rhombohedral Mg2GeZn2O5 (R3m) by GGA-PBE -> atomic volume 13.1 Å³ per atom
monoclinic PbSiO4 (P21) by GGA-PBE -> atomic volume 16.5 Å³ per atom
SnCdSe2 (P4mm) by rev-vdW-DF2 -> atomic volume 27.1 Å³ per atom
monoclinic HfWO5 (Pm), (100)-plane biaxial strain: -0.75% by GGA-PBE -> atomic volume 13.9 Å³ per atom
Mg3ZnO4 (P4/mmm) by PET-OMat-S (machine-learned potential) -> atomic volume 9.8 Å³ per atom
rhombohedral Al3Ni2 (R-3m) by SevenNet-l3i5 (machine-learned potential) -> atomic volume 13.6 Å³ per atom
Hf5NbN6 (C2/m), -0.75% biaxial strain in the (001) plane by GGA-PBE -> atomic volume 11.4 Å³ per atom
B2 AuZn (Pm-3m) by GGA-PBEsol -> atomic volume 15.4 Å³ per atom [lab value: volume 16.23 Å³/atom (diffraction)]
trigonal ordered Zn0.25Cd0.75Se0.5Te0.5 (P3m1) by AM05 -> atomic volume 30.3 Å³ per atom
monoclinic HfWTi2O8 (Pm), (001)-plane biaxial strain: -0.5% by GGA-PBEsol -> atomic volume 11.1 Å³ per atom
trigonal TaSiC2 (P3m1) by r²SCAN -> atomic volume 12.2 Å³ per atom
MgSnN2 (R3m) by GGA-PBE -> atomic volume 14.5 Å³ per atom
Sn (P6/mmm) by TPSS -> atomic volume 27.6 Å³ per atom [lab value: Sn (I41/amd): volume 27.06 Å³/atom (298 K, diffraction)]
trigonal PdAuSn2 (P-3m1), +2% [0001] uniaxial strain by LAK -> atomic volume 23.1 Å³ per atom
anti-Ruddlesden-Popper Sr4Sb2O (I4/mmm) by GGA-PBE -> atomic volume 31.1 Å³ per atom
rhombohedral ordered InP0.2As0.8 (R3m) by r²SCAN -> atomic volume 27.9 Å³ per atom